orthorhombic Mg$_{5}$Zn (space group #38)
functional: BLYP
formation energy: -0.01 eV per atom

CdHg4Se5 (space group I-4), -4.5% biaxial strain in the (001) plane
functional: PBEsol
atomic volume: 28.0 Å3/atom

cubic ZnTiH$_{6}$ (space group #225)
functional: vdW-DF
remark: doubtful: the cell is unstable against strain in DFT
bulk modulus B: 42 GPa

In2Zn2O5 (space group P-3m1)
functional: RS-DDH
calculated electronic band gap: 2.61 eV
experiment: In2Zn2O5 (phase not stated): band gap = 2.9 eV (3.6e+20 carriers per cm³)

orthorhombic Nb$_{3}$FeCu (space group #69), biaxially strained by -0.75% in the (001) plane
functional: PET-MAD-S 1.6 (machine-learned potential)
atomic volume: 15.8 Å3/atom

cubic USb (space group #221)
functional: rVV10
atomic volume: 27.0 Å3/atom
experiment: USb (Fm-3m): volume = 29.45 Å³/atom (diffraction)

Cu4ZnCdGe2S2Se6 (space group Cm)
functional: PBEsol
calculated electronic band gap: 0.00 eV

hexagonal Mn (space group #194)
functional: PBEsol
electronic density of states near the Fermi level (within about 0.2 eV): 1.225 states/eV per atom
average v$_{F}$: 2.954 10⁵ m/s

tetragonal Sr$_{2}$IrPt$_{3}$Tl$_{4}$ (space group #115)
functional: r²SCAN+SOC
formation energy: -0.33 eV per atom

trigonal H$_{2}$Zn$_{2}$O$_{3}$ (space group #164)
functional: GW (G0W0 from r²SCAN)
calculated lowest direct bandgap: 3.692 eV

rhombohedral NbS$_{2}$ (space group #166)
functional: PBEsol+DMFT
largest long-lived d-shell local moment in the paramagnetic state: 0.161 μ_B
largest unscreened (instantaneous) d-shell local moment: 1.675 μ_B
quasiparticle mass renormalisation: 1.117

FeIrN4 (space group P21212)
functional: HSEsol
atomic volume: 8.0 Å3/atom

rhombohedral Ba$_{4}$AgAu$_{2}$Bi (space group #160), R3m ordering, 50% unlike pairs
functional: HSE12s
calculated electronic band gap: 0.00 eV

orthorhombic PbZn$_{2}$SnTe$_{4}$ (space group #47)
functional: PET-OMat-S (machine-learned potential)
remark: without LO-TO splitting
top zone-centre optical mode: 129 cm^-1

CsVCl6 (space group F-43m)
functional: LDA+SOC
atomic volume: 27.4 Å3/atom

rhombohedral ZnInAsSe (space group #160), biaxially strained by +3% in the (0001) plane
functional: HSE06
lattice constant a: 4.327 angstrom
lattice parameter c: 20.05 angstrom
calculated density: 5.118 g/cm³
mean nearest-neighbor separation: 2.533 angstrom
shortest As–neighbor distance in the first coordination shell: 2.446 angstrom
longest As–X distance (X = first-shell neighbor): 2.628 angstrom

SnPt4S3Se7 (space group P3m1), -1.5% biaxial strain in the (0001) plane
functional: GFN1-xTB (tight binding)
remark: doubtful: the result may owe much to the strain of another method's geometry
calculated electronic band gap: 0.26 eV

Hf2MoIn (space group P4/mmm)
functional: r2SCAN
atomic volume: 19.9 Å3/atom

rhombohedral Ta$_{2}$CoNiSi$_{2}$ (space group #166)
functional: RPA@r²SCAN
formation energy: 0.01 eV per atom

tetragonal Cs$_{2}$TlCl$_{5}$ (space group #107)
functional: HLE16
average high-frequency dielectric constant: 2.267
orientationally averaged refractive index in the long-wavelength limit: 1.506

stannite-type Cu$_{2}$HgSiTe$_{4}$
functional: MACE-MPA-0 (machine-learned potential)
atomic volume: 29.1 Å3/atom

trigonal Cu$_{2}$Al$_{3}$ (space group #164), biaxially strained by -1.6% in the (10$\bar{1}$0) plane
functional: EAM (force field)
atomic volume: 16.3 Å3/atom

tetragonal HfTaO$_{4}$ (space group #113)
functional: r2SCAN
calculated electronic band gap: 0.00 eV

orthorhombic Cu$_{3}$ClI$_{2}$ (space group #44)
functional: HSE06
calculated lowest direct bandgap: 2.460 eV
directionally averaged hole effective mass (harmonic mean): 0.556 m₀

monoclinic Ca$_{6}$SiGe$_{5}$ (space group #5)
functional: PBEsol
electronic density of states near the Fermi level (within about 0.4 eV): 0.439 states/eV per atom

CaLaSe2 (space group P4/mmm), -0.75% biaxial strain in the (001) plane
functional: r²SCAN+SOC
electronic density of states near the Fermi level (within about 0.2 eV): 0.340 states/eV per atom
average v$_{F}$: 7.125 10⁵ m/s
E$_{strain}$: 1.635 meV/atom
average of the two in-plane principal stresses (tension taken as positive): -1.298 GPa

Y3NbO7 (space group Cmcm), +0.8% biaxial strain in the (001) plane
functional: PET-OMAD-S (machine-learned potential)
atomic volume: 12.9 Å3/atom

monoclinic C$_{2}$Cl$_{6}$Se (space group #11), under 3 GPa
functional: B3LYP
calculated electronic band gap: 2.64 eV

CrWPt6 (space group P-6m2)
functional: PBEsol
remark: without LO-TO splitting
top zone-centre optical mode: 196 cm^-1

B-Ta2O5 (space group C2/c), +1.5% uniaxial strain along [100]
functional: WC
E$_{strain}$: 2.099 meV/atom
σ$_{uniaxial}$ (tensile > 0): 3.745 GPa

rhombohedral Al$_{7}$P$_{2}$As$_{3}$Sb$_{2}$ (space group #160)
functional: PBEsol
atomic volume: 23.9 Å3/atom

orthorhombic Ba$_{2}$Cu$_{3}$P$_{3}$ (space group #71)
functional: PBEsol
atomic volume: 19.2 Å3/atom